Computed values

zirconium oxide (ZrO₂) (Pnma, no. 62)
functional: vdW-DF-cx
mean atomic volume: 14.1 Å3/atom
experiment: ZrO2 (P21/c): volume = 11.72 Å³/atom (diffraction)

Mg-La-Pt-Ag compound Mg₄La₂PtAg (Amm2, no. 38)
functional: r²SCAN+D3(BJ)
mean atomic volume: 23.8 Å3/atom